Task: estimate the GGA-PBEsol result for wurtzite boron nitride (-1.2% uniaxial strain along [11-20]).
Answer: calculated Eg^dir 8.249 eV
Measurements on BN (hexagonal layered, P63/mmc) find a smallest direct gap of 6.36 eV (film, 300 K, photocurrent excitation spectroscopy).

Task: estimate the HSE result for monoclinic In₃Ga₄NAs₆ [Cm].
Answer: calculated Eg^dir 0.166 eV

Q: What does r2SCAN+rVV10 give for tetragonal scheelite BVO?
A: The calculated Eg^dir is 2.448 eV.

Task: estimate the r2SCAN+D4 result for α-cristobalite silica [P4₁2₁2] (+0.5% biaxial strain in the (001) plane).
Answer: calculated Eg^dir 6.203 eV
Experimentally, unstrained SiO2 (P42/mnm) has an optical gap of 8.75 eV (single crystal, 290 K, optical absorption threshold).

Q: What does HSE12 give for monoclinic Ag₂In₂SeS₃ [C2] (+0.5% biaxial strain in the (001) plane)?
A: The calculated Eg^dir is 1.726 eV, the energy relative to the unstrained structure is 0.257 meV atom⁻¹ and the mean biaxial stress (tension positive) is 0.322 GPa.

Q: What does HSE give for rhombohedral ScInS₂ [R3m] (-2.4% biaxial strain in the (0001) plane)?
A: The calculated Eg^dir is 2.058 eV, the energy relative to the unstrained structure is 9.690 meV atom⁻¹ and the mean biaxial stress (tension positive) is -2.824 GPa.

Task: estimate the HSE result for orthorhombic ZnAsInS₄ [Imma].
Answer: calculated Eg^dir 2.251 eV

Task: estimate the GGA-PBEsol result for tetragonal magnesium oxide (MgO) [I4/m].
Answer: calculated Eg^dir 3.357 eV
In experiments on MgO (Fm-3m), the band gap is 7.77 eV (reflectance).